DFT results

trigonal BaCu2O2 [P-3m1] by r²SCAN -> volume per atom 23.1 Å³ per atom; vs experiment: BaCu2O2 (I41/amd): volume 16.48 Å³/atom (diffraction)
tetragonal RbMgRu4AlAs3 [I4/mmm] by r²SCAN -> formation energy per atom -0.41 eV/atom
LaMnGeO [P4/nmm] by r²SCAN -> mass per unit volume 6.10 g cm⁻³, E_compound − E_competing phases 14 meV/atom, energy of cohesion 5.29 eV/atom, density of states at the Fermi energy 0.51 per eV per atom
Heusler ErPd2In by PBE (remark: 4f levels left out) -> computed VBM–CBM gap 0.00 eV